Simulation summary

r²SCAN gives Pd<sub>2</sub>SiGe (010) (Pmc2<sub>1</sub>) (thickness t = 12.3 Å) a workfunction of 4.31 eV.

GGA-PBE predicts that a neutral Al vacancy (site 2 of 3) in Al2O3 (R-3) (40-atom cell, O-rich) (remark: doubtful: it includes the strain energy of another functional's geometry) has a formation enthalpy of 5.09 eV.

DFT-LDA gives Ge<sub>2</sub>SiC (11-20) (R3m) (thickness t = 7.1 Å) a surface energy per unit area of 1.12 J/m².

DFT-LDA predicts that HgZnTe<sub>2</sub> (11-20) (R3m) (thickness t = 4.4 Å) has an electron affinity of 3.51 eV.

WC predicts that CaSb2 (P21/m) (remark: doubtful) has a calculated bandgap of 0.00 eV. Experimentally, it has a band gap of 0 eV (a metal, no gap).

GGA-PBEsol predicts that Ge substituting for In in CuAu-I ordered InGaAs2 (P-4m2) (1 in 8) has a substitution energy of 0.96 eV.

PET-OMat-S+D3(BJ) (machine-learned potential) gives BiSb<sub>5</sub>Se<sub>3</sub>Te<sub>6</sub> (Cm) (remark: without LO-TO splitting) a highest Γ-point phonon frequency of 176 cm-1.

DFT-LDA gives CoPt<sub>3</sub>Ni<sub>2</sub> (110) (P4/mmm) (thickness t = 5.7 Å) a workfunction of 5.47 eV.

SevenNet-0 (machine-learned potential) gives Ba2HfZrS3O3 (Cmmm) (remark: doubtful: the cell and its end members may not have kept one structure) an excess enthalpy over a mechanical mixture of P4/mmm Ba<sub>2</sub>HfZrO<sub>6</sub> and P4/mmm Ba<sub>2</sub>HfZrS<sub>6</sub> of 148.6 meV atom⁻¹.

r²SCAN gives Ga on the Mg site in AlB2-type MgB<sub>2</sub> (P6/mmm) (1-in-8 replacement) (remark: doubtful: it includes the strain energy of another functional's geometry) a substitution energy of 1.47 eV.

GGA-PBE gives a 2D sheet of orthorhombic SnSe (Pnma) (1 monolayer) an ionisation energy of 4.28 eV. Experimentally, SnSe (orthorhombic (GeS-type, Pnma)) has an ionisation energy of 4.92 eV ((100) face, XPS secondary cut-off).

GGA-PBE gives the neutral Hf vacancy in zircon-type HfSiO<sub>4</sub> (36 atoms/cell) (remark: doubtful) a net magnetic moment of the simulation cell (spin only) of 4 μB.

GGA-PBEsol gives SiO<sub>2</sub> (010) (Pna2<sub>1</sub>) (thickness t = 14.1 Å) a calculated bandgap of 3.83 eV. As measured, bulk SiO2 (phase not stated) has a band gap of 9.0 eV (300 K).

RPBE predicts that CoAuGeSi (100) (Pmn2<sub>1</sub>) (thickness t = 5.4 Å) has a calculated bandgap of 0.00 eV.

MACE-MPA-0+D3(BJ) (machine-learned potential) predicts that YScAl<sub>2</sub>N<sub>4</sub> (R-3m) has a mean atomic volume of 10.4 Å³/atom.

GGA-PBEsol predicts that L12 Au<sub>3</sub>Cu (111) (thickness t = 6.9 Å) has a near-Fermi-level density of states (DOS, window half-width ≈ 0.2 eV) of 0.435 states/eV per atom.

optB86b-vdW gives a 2D sheet of C (R-3m) (N = 4 layers) (remark: doubtful) a workfunction of 4.42 eV. When C (graphene monolayer, P63/mmc) is measured, the work function is 4.4 eV (monolayer, UPS).

HSE predicts that CdZn<sub>2</sub>S<sub>3</sub> (100) (I-4m2) (thickness t = 7.9 Å) has a calculated bandgap of 3.04 eV.

r²SCAN+D3(BJ)-ATM gives CaCdBr<sub>4</sub> (P2/m) a mean atomic volume of 30.8 Å³/atom.

HSE predicts that a sheet of CdCl2 (R-3m) (2 layers) has an electron affinity of 3.90 eV.

DFT-LDA gives a 2D sheet of Ta<sub>2</sub>PdS<sub>6</sub> (C2/m) (1 monolayer) a workfunction of 5.70 eV.

DFT-LDA gives Cs3KSe6 (Cm) a ΔE<sub>f</sub> of -0.84 eV per atom.

WC predicts that CrB-type ZrSi (010) (thickness t = 14.9 Å) has a workfunction of 3.28 eV.

MS2 gives a 2D sheet of PbZnSe<sub>2</sub> (R3m) (N = 4 layers) an ionisation energy of 5.63 eV.

PBE+D3(BJ) predicts that the neutral Zn vacancy in ZnAl<sub>2</sub>SiO<sub>6</sub> (P-3m1) (40 atoms/cell) has an average nearest-neighbor outward relaxation at the defect site of 0.032 angstrom and a maximum atomic displacement in the host lattice of 0.081 angstrom.

rigid-ion Morse (force field) predicts that TiSiO<sub>4</sub> (I-4) has a mean atomic volume of 20.0 Å³/atom.

GGA-PBEsol predicts that a neutral Zn vacancy (site 3 of 5) in Mg2Zn5O7 (R3m) (42-atom cell) (remark: doubtful: the moment doesn't fit the electron count, so bands are partly filled on this k-mesh) has a net magnetic moment of the simulation cell (spin only) of 1.75 μB and a maximum spin magnetic moment on a single atom of 0.304 μB.

GGA-PBEsol gives a slab model of the (0001) surface of TaSi<sub>2</sub> (thickness ≈ 9 Å, Zr substituted for the outermost Ta) a near-Fermi-level density of states (DOS, window half-width ≈ 0.2 eV) of 0.598 states/eV per atom.

GLLB-SC predicts that Mo<sub>2</sub>S<sub>3</sub>Se (Cm) (remark: doubtful) has a conduction-band effective mass of 0.66 m₀.

r²SCAN predicts that a neutral P vacancy (site 1 of 3) in In6P5As (C222) (24-atom cell) has an average nearest-neighbor outward relaxation at the defect site of -0.151 angstrom and a maximum atomic displacement in the host lattice of 0.650 angstrom.

GGA-PBE gives LaLuO<sub>3</sub> (11-20) (P3m1) (thickness t = 5.6 Å) an ionisation energy of 3.93 eV.

SevenNet-0 (machine-learned potential) predicts that Cd<sub>3</sub>Ag<sub>3</sub>In<sub>2</sub> (Fmmm) has a highest Gamma-point phonon wavenumber of the calculated cell of 137.4 cm-1 and an excess enthalpy over a mechanical mixture of Pm-3m Ag<sub>3</sub>In and Pm-3m Cd<sub>3</sub>In of -10.64 meV atom⁻¹.